At the GGA-PBE level, substitutional Hf on the Ti site in cubic Ba$_{2}$ZrTiO$_{6}$ (space group Fm$\bar{3}$m) (1 in 4) shows a calculated widest gap near the Fermi level of 2.463 eV and a calculated gap between filled and empty levels of 2.463 eV. In experiments on undoped Ba2ZrTiO6 (alloy, Pm-3m), the band gap is 3.3 eV (diffuse reflectance). At the rev-vdW-DF2 level, neutral Ge on the Sc site in trigonal Sc$_{2}$Ge$_{2}$Te$_{5}$ (space group P$\bar{3}$m1) (36-atom cell) shows a calculated widest gap near the Fermi level of 0.673 eV and a calculated gap between filled and empty levels of 0.000 eV.